Bi3O4Br (Pnna): theory against experiment

Volume
- calculated, r2SCAN: 19.85 Å³/atom
- lab: 19.23 Å³/atom (diffraction)